Computed values

| Crystal | Space group | Case | Functional | Remark | Highest phonon wavenumber at q = 0 (without LO–TO splitting) [cm⁻¹] | measured |
|---|---|---|---|---|---|---|
| rock-salt CaSe | Fm-3m | - | SevenNet-l3i5 (machine-learned potential) | without LO-TO splitting | 158 | highest zone-centre phonon = 168 cm⁻¹ (single crystal, infrared reflection) |
| trigonal Pb1 S1 Te5 Zn5 | P3m1 | - | PET-MAD-S 1.6 (machine-learned potential) | without LO-TO splitting | 283 | - |
| cubic antiperovskite Ba3NAs | - | -0.5% uniaxial strain along [111] | PBEsol | without LO-TO splitting | 119 | - |
| tetragonal C2 Si1 Zr1 | P-4m2 | - | SevenNet-0 (machine-learned potential) | doubtful: it relaxed to a cell whose proportions differ from the given one's by over 8%; without LO-TO splitting | 655 | - |
| orthorhombic Cr1 O4 Ta1 | Cmmm | -3% biaxial strain in the (001) plane | MACE-MPA-0 (machine-learned potential) | without LO-TO splitting | 864 | - |
| rhombohedral ordered Si0.5Ge0.5 | R-3m | - | PBE | without LO-TO splitting | 457 | Si0.5Ge0.5 (diamond-type random alloy, Fd-3m): highest zone-centre phonon = 490 cm⁻¹ (film, 300 K, Raman scattering) |
| tetragonal Ag2 Al5 Mn3 | P4/mmm | - | MACE-MPA-0 (machine-learned potential) | without LO-TO splitting | 280 | - |
| Si3C5 | P-43m | - | r2SCAN | without LO-TO splitting | 916 | - |